Computed values

C5H10N2O2 (P2_1/c); r2SCAN+rVV10; cell volume per atom: 9 Å3/atom [experimental value: volume = 9.00 Å³/atom (296 K, diffraction)]
CrO6SnY (Cc); HSE06; calculated Eg^dir: 1.83 eV; calculated band gap in the presence of spin-orbit coupling: 1.71 eV
La5Ga3 (I4/mcm); r²SCAN; formation energy from the elements: -0.5 eV/atom
PtRh5S8 (F-43m); r²SCAN; cell volume per atom: 17 Å3/atom